DFT results

At the SCAN level, YScSe [P4/nmm, tetragonal] (at the lattice parameters of YScTe) shows a density of states within about 0.2 eV of the Fermi level of 0.956 states/eV per atom.
At the SevenNet-0 (machine-learned potential) level, Cd₄Ag₅ [I4/mmm, tetragonal] shows a bulk modulus of 73 GPa.
According to PET-OMat-S (machine-learned potential), TiAg [Pm3̄m, cubic] has a volume of 18 Å³/atom. Experiment gives TiAg (P4/mmm) a volume of 17.17 Å³/atom (diffraction).
According to Tersoff (force field), 87R-SiC ((0001) biaxial strain, ε∥ = +2.4%, ε⊥ = 0) has an energy relative to the unstrained cell of 21.40 meV/atom and a mean in-plane stress, positive in tension of 13.11 GPa.
At the PBEsol level, Pb₂Sn₂HgS₅ [Cm, monoclinic] (Cm ordered phase, 62% dissimilar pairs) shows an energy of formation of -0.4 eV/atom.
At the LDA level, Sr2AuPd3Ga4 [P-4m2] shows a density of states within about 0.2 eV of the Fermi level of 0.537 states/eV per atom.
According to PBEsol, BeHgSiSe₄ [I4̄, tetragonal] has an energy of formation of -0.4 eV/atom.
At the PBEsol+DMFT level, NiLiAs [F4̄3m, cubic] shows a largest lasting moment of a d shell in the paramagnet of 0.078 μB, a largest instantaneous moment of a d shell of 0.991 μB and a mass enhancement of the quasiparticles of 1.301.
At the r2SCAN level, MgHfNbC [P2/m, monoclinic] shows a volume of 17 Å³/atom.
At the B3LYP level, Zn₆S₅Te [R3, rhombohedral] shows a theoretical band gap of 3.1 eV.
At the PBEsol level, SrCuTiH6 [F-43m] shows a volume of 11 Å³/atom.
According to PBEsol, KPrS2 [R-3m] (-0.8% biaxial strain in the (0001) plane) has a net moment of 0.5 μB/atom.
According to AM05, CuPt₃Au₃In₃ [P3m1, trigonal] (remark: doubtful: it includes the strain energy of another functional's geometry) has an energy of formation of -0.1 eV/atom.
According to EAM (force field), TiTa2Mo5 [I4/mmm] (-0.8% uniaxial strain along [110]) has a volume of 16 Å³/atom.
According to SevenNet-0 (machine-learned potential), Mn₃Sn [Fm3̄m, cubic] (remark: not the ground state) has an energy of formation of 0.2 eV/atom.
According to PBEsol+D3(BJ)-ATM, 1T-NbTe₂ (-2.4% uniaxial strain parallel to [112̄0]) has a density of states within about 0.2 eV of the Fermi level of 0.643 states/eV per atom, a mean Fermi velocity of 4.815 10⁵ m/s, an energy relative to the unstrained cell of 4.678 meV/atom and a uniaxial stress, positive in tension of -2.682 GPa.
At the PBEsol level, MnAu₅ [C2/m, monoclinic] shows a density of states within about 0.2 eV of the Fermi level of 0.377 states/eV per atom, a spin polarisation near the Fermi level of -24.48 % and a largest spin moment on one atom of 3.975 μB.
At the r2SCAN level, InTe [Fm-3m] (-1% uniaxial strain along [110]) shows a theoretical band gap of 0.0 eV. When unstrained InTe (tetragonal TlSe-type, I4/mcm) is measured, the band gap is 0.4 eV (77 K, scanning tunnelling spectroscopy).
At the PBEsol level, K₂Ag₂TiS₄ [P1, triclinic] shows an energy of formation of -0.9 eV/atom.
According to rSCAN, SnSe [Pm-3m] has a density of states within about 0.2 eV of the Fermi level of 0.482 states/eV per atom and a mean Fermi velocity of 6.674 10⁵ m/s.
According to PET-MAD-S 1.6 (machine-learned potential), Bi₃AsS₃ [P2₁/m, monoclinic] has a volume of 28 Å³/atom.
According to MGGAC, Rb₂LaBiS₄ [P2/m, monoclinic] has a hole mass (harmonic mean over directions) of 0.768 m_e.
At the MS0 level, CaYAg2Ga4 [Amm2] (remark: doubtful: it includes the strain energy of another functional's geometry) shows an energy of formation of -0.5 eV/atom.
According to r2SCAN-L, ordered SrSn₀.₅Ge₀.₅O₃ [C2/m, monoclinic] has a mean electron mass of 0.31 m_e.
According to EAM (force field), Ti₄Pd₃Pt [Fmm2, orthorhombic] has a volume of 16 Å³/atom.
According to MACE-MPA-0 (machine-learned potential), LiBa₄Bi₃O₁₂ [Im3̄m, cubic] has a volume of 16 Å³/atom.
At the BLYP level, ordered Sr₀.₂Ca₀.₈Ag [P4/mmm, tetragonal] (+1% (001) biaxial strain) shows a density of states within about 0.2 eV of the Fermi level of 0.734 states/eV per atom.
According to EAM (force field), Co₃Pd₂ [P4/mmm, tetragonal] has a lowest optical phonon at the zone centre (negative if imaginary) of 55.12 cm⁻¹.
At the rev-vdW-DF2 level, Sn₅Se₆ [R3̄m, rhombohedral] ((0001) biaxial strain, ε∥ = +2%, ε⊥ = 0) shows a density of states within about 0.4 eV of the Fermi level of 0.493 states/eV per atom, an energy relative to the unstrained cell of 6.070 meV/atom and a mean in-plane stress, positive in tension of 1.756 GPa.
According to SevenNet-0 (machine-learned potential), Y₃Cr₅O₁₂ [Ia3̄d, cubic] has a longitudinal speed of sound in a polycrystal of 6.200 km/s, a transverse speed of sound in a polycrystal of 2.894 km/s and an elastic Debye temperature of 421.7 K.
At the PBEsol level, Au₃Cu₂ [R3̄m, rhombohedral] shows a volume of 15 Å³/atom.
At the LDA level, Pb3STeSe [C2/m] (+2.4% biaxial strain in the (100) plane) shows a theoretical band gap of 0.3 eV.